{"compound": "Cd3 Se2 Te2 Zn1", "space_group": "Cmm2", "system": "(010) biaxial strain, ε = -0.5%", "method": "Stillinger-Weber (force field)", "V/N [Å³/atom]": 29.2}
{"compound": "Hf2ZrTi2N5", "space_group": "R3m", "system": "-1.5% biaxial strain in the (0001) plane", "method": "DFT (LDA)", "V/N [Å³/atom]": 10.2}
{"compound": "O6 Si2 Ti1", "space_group": "C2", "system": "-2% axial strain in the [010] direction", "method": "DFT-PBEsol", "V/N [Å³/atom]": 14.4}
{"compound": "In4PAs3", "space_group": "Amm2", "method": "DFT-PBE", "V/N [Å³/atom]": 28.8}
{"compound": "S1 Te1 Zn2", "space_group": "P3m1", "system": "-0.75% axial strain in the [11̄00] direction", "method": "Stillinger-Weber (force field)", "V/N [Å³/atom]": 24.1}
{"compound": "CeNi2SiGe", "space_group": "I4mm", "method": "SevenNet-l3i5 (machine-learned potential)", "V/N [Å³/atom]": 16.1}
{"compound": "C5 Cr4 Ta1", "space_group": "R3̄m", "method": "PET-OMat-S (machine-learned potential)", "V/N [Å³/atom]": 9.1}
{"compound": "Au1 Zn3", "space_group": "Pm3̄m", "method": "rSCAN", "V/N [Å³/atom]": 14.9, "experiment": "Au1 Zn3 (Pm-3n): volume 15.43 Å³/atom (diffraction)"}
{"compound": "Al1 Li1 O2", "space_group": "P6₃/mmc", "method": "DFT (LDA)", "V/N [Å³/atom]": 9.5, "experiment": "Al1 Li1 O2 (P41212): volume 10.43 Å³/atom (345 K, diffraction)"}
{"compound": "Hf4 S1 Se7", "space_group": "P3m1", "method": "DFT (LDA)", "V/N [Å³/atom]": 22.9}
{"compound": "C2 Fe3", "space_group": "I4/mmm", "system": "(001) biaxial strain, ε = +1%", "method": "DFT-PBE", "V/N [Å³/atom]": 9.3}
{"compound": "Ga3P2As", "space_group": "P3m1", "system": "-0.8% biaxial strain in the (0001) plane", "method": "GFN1-xTB (tight binding)", "V/N [Å³/atom]": 22.7}
{"compound": "Ag1 Al1", "space_group": "Fd3̄m", "method": "DFT-PBEsol", "V/N [Å³/atom]": 16.7, "experiment": "Ag1 Al1 (R-3m): volume 17.18 Å³/atom (diffraction)"}
{"compound": "Ge1 La1 O8 Si1 Ta1", "space_group": "I4̄m2", "system": "(100) biaxial strain, ε = +0.75%", "method": "PET-OMAD-S (machine-learned potential)", "V/N [Å³/atom]": 12.4}
{"compound": "Mn1 S1 Se1 Zn1", "space_group": "Cm", "method": "MACE-MPA-0 (machine-learned potential)", "V/N [Å³/atom]": 22.9}
{"compound": "O5 Ta2", "space_group": "Pmmn", "method": "DFT-r2SCAN", "V/N [Å³/atom]": 13.9, "experiment": "O5 Ta2 (Pmmm): volume 12.73 Å³/atom (diffraction)"}
{"compound": "Si1 Zr1", "space_group": "Cmmm", "method": "DFT-PBEsol", "V/N [Å³/atom]": 17.5, "experiment": "Si1 Zr1 (Cmcm): volume 17.49 Å³/atom (diffraction)"}
{"compound": "As1 Bi1 Ca4", "space_group": "I4mm", "system": "pressurized to 2 GPa", "method": "DFT-r2SCAN", "V/N [Å³/atom]": 28.9}
{"compound": "Mg4 Se3 Te1", "space_group": "P3m1", "method": "DFT-PBE", "V/N [Å³/atom]": 28.7}
{"compound": "C7 Ta6 V1", "space_group": "Immm", "method": "PET-OMAD-S (machine-learned potential)", "V/N [Å³/atom]": 10.7}
{"compound": "Sr2NbZrO6", "space_group": "P4/mmm", "system": "at 12 GPa", "method": "DFT-PBEsol", "V/N [Å³/atom]": 12.7}
{"compound": "orthorhombic perovskite BaTiO₃", "system": "(001) biaxial strain, ε = -2%", "method": "PET-OMAD-S (machine-learned potential)", "V/N [Å³/atom]": 12.4, "experiment": "unstrained BaTiO3 (Amm2): volume 12.87 Å³/atom (diffraction)"}
{"compound": "Mo1 S8 W3", "space_group": "P6̄m2", "method": "PBE+D3(BJ)", "V/N [Å³/atom]": 17.4}
{"compound": "CsPt2S3", "space_group": "R-3m", "method": "LAK", "V/N [Å³/atom]": 26.7}
{"compound": "B2 N1 P1", "space_group": "Cm", "system": "-2.4% axial strain in the [001] direction", "method": "r2SCAN+rVV10", "V/N [Å³/atom]": 9.5}
{"compound": "O6 Pb2 Ti1 Zr1", "space_group": "P4mm", "method": "DFT-PBE", "V/N [Å³/atom]": 14.3}
{"compound": "C2 Si1 Ta1", "space_group": "P3m1", "system": "(0001) biaxial strain, ε = +1%", "method": "PET-OMAD-S (machine-learned potential)", "V/N [Å³/atom]": 12.4}
{"compound": "Al4 Nb3 Ru8 Ti1", "space_group": "R3̄m", "system": "(0001) biaxial strain, ε = -1.2%", "method": "PET-OMat-S (machine-learned potential)", "V/N [Å³/atom]": 14.5}
{"compound": "Co3 Ge1 Pd1 Si3", "space_group": "R3", "system": "-2.4% axial strain in the [0001] direction", "method": "MACE-MPA-0 (machine-learned potential)", "V/N [Å³/atom]": 11.8}
{"compound": "Pd4Au3Ag2Sn3", "space_group": "P-3m1", "method": "DFT-r2SCAN", "V/N [Å³/atom]": 17.7}
{"compound": "Ca1 Cl2 Cs2 H2", "space_group": "P4/mmm", "method": "PBE+D4", "V/N [Å³/atom]": 32.4}
{"compound": "Ge1 O4 Si1", "space_group": "I4̄", "system": "(110) biaxial strain, ε = -2.4%", "method": "PET-OMat-S (machine-learned potential)", "V/N [Å³/atom]": 15.4}